crystal & symmetry & system & method & remark & calculated smallest direct gap [eV] & lab value \\
\hline
CdHfAs2O8 & I-4m2 & - & HSE06@PBE & - & 5.111 & - \\
Ge7Si & P3m1 & +1% biaxial strain in the (0001) plane, other dimensions held & DFT-r2SCAN & doubtful: the gap is so narrow that the bands may be crossed or inverted & 0.020 & - \\
orthorhombic Ba1 O6 Sr1 Zr2 & Amm2 & -1.5% uniaxial strain along [010] & PBE0@PBE & - & 6.040 & - \\
rock-salt CsCl & Fm-3m & at 1 GPa & LAK & - & 5.496 & CsCl (Pm-3m) at ambient pressure: band gap = 8.2 eV \\
beta-Ge$_{3}$N$_{4}$ & - & - & r²SCAN+rVV10 & - & 2.680 & - \\
tetragonal ordered Zn$_{0.5}$Mg$_{0.5}$O & P4/nmm & on the lattice of SnMgO2 & DFT-PBE & - & 0.502 & Zn0.5Mg0.5O (alloy, P63mc): band gap = 4.5 eV (film) \\
trigonal ordered Sn$_{0.5}$Ge$_{0.5}$O$_{2}$ & P321 & at 0.5 GPa & PBE0@PBE & - & 4.738 & - \\
orthorhombic Na1 O6 Sc1 Se2 & Pnma & - & DFT (LDA) & - & 3.805 & optical gap = 5.5 eV (298 K, UV-vis diffuse reflectance) \\
monoclinic Al2 B3 Ga1 N6 & Cm & - & PBE0@PBE & - & 4.191 & - \\
α-cristobalite SiO2 & P41212 & +0.75% shear strain between [110] and [001] & DFT-PBE & - & 5.615 & unstrained SiO2 (P42/mnm): optical gap = 8.75 eV (single crystal, 290 K, optical absorption threshold) \\
hexagonal Al1 N1 & P6$_{3}$/mmc & - & HSEsol & - & 6.566 & Al1 N1 (F-43m): smallest direct gap = 5.93 eV (film, spectroscopic ellipsometry) \\
trigonal Al2 In1 N4 Sc1 & P3m1 & at 3 GPa & DFT-r2SCAN & - & 2.138 & - \\